Ca3Rh4Al12 (P63/mmc): calculated and measured properties

Volume. Calculations give 16.85 Å³/atom with DFT (r2SCAN). In the lab it is 16.95 Å³/atom (293 K, diffraction).